Calculated properties

LiLuPt2Be8 (space group R3m) (temperature: 300) was studied in Boltzmann equation in PET-MAD, on a structure that the potential relaxed and DFT didn't, where its isotropic average of the lattice thermal conductivity κl at 300 K from MLP-based BTE calculations equals 3.56 W m-1 K-1, its BTE-calculated κ_latt in the direction of easiest heat flow at 300 K (ML interatomic potential) equals 3.88 W m-1 K-1, its phonon thermal conductivity κph in the direction where it is lowest, from the Boltzmann equation with an ML potential at 300 K equals 2.93 W m-1 K-1, its ratio of maximum to minimum directional lattice thermal conductivity at 300 K from the Boltzmann transport equation with a machine learning interatomic potential equals 1.32, its κL,avg (300 K, isotopically pure, BTE, MLIP) equals 3.59 W m-1 K-1 and its mean relative phonon linewidth at 300 K (BTE, machine-learning potential) equals 1.54 %.

Sr7Pb2Be6Ti8O31 (space group C2) was studied in HSE06, where its calculated smallest direct gap equals 3.44 eV and its calculated fundamental gap including spin–orbit effects equals 3.25 eV.

InScSe2 (space group R-3m) (temperature: 600, bands: hse06, doping: 19) was studied in Boltzmann transport at a constant relaxation time (r2SCAN's bands fitted to HSE06's, with spin-orbit coupling), where its thermoelectric power from the band structure alone for 10¹⁹ electrons/cm³ at 600 K equals -443 μV K⁻¹, its conductivity effective mass m*c for 10¹⁹ cm⁻³ n-type doping at 600 K equals 0.73 m_0, its complexity factor at 600 K under 10¹⁹ cm⁻³ electron doping equals 3.5, its maximum n-type power factor at 600 K (τ = 10 fs) equals 45.3 μW/(cm K²), its (S²σ)_max for electron doping along the highest-PF axis (CRTA, τ = 10 fs, T = 600 K) equals 64.6 μW/(cm K²) and its peak σS² along the most favorable axis relative to σS² along the least favorable axis at equal n-type doping (600 K) equals 6.0.

ScFeC2 (space group P4/nmm) was studied in r²SCAN, where its net magnetic moment μ equals 0.0 μ_B/atom.

Au2NiO4 (space group I4/mmm) (temperature: 300, grain: 50) was studied in r2SCAN+U, where its c-axis lattice thermal conductivity at 300 K from the Boltzmann transport equation with r2SCAN+U equals 24.97 W m-1 K-1 and its normalised phonon thermal conductivity κph/κph,bulk at grain size d = 50 nm and T = 300 K (r2SCAN+U) equals 31 %.

ordered Sc3Ru4In0.8Ga0.2 (space group I4/m) was studied in r²SCAN, where its net magnetic moment μ equals 0.0 μ_B/atom.

Within DD-r2SCANH with spin-orbit coupling, SrZnO2 (space group I-4m2) is found to have a calculated band gap Eg of 5.3 eV. Experimentally, SrZnO2 (Pnma) has a band gap of 3.95 eV (nanostructure, optical absorption edge).

Within r²SCAN, CdKP3 (space group P212121) is found to have a cell volume per atom of 24 Å³ per atom.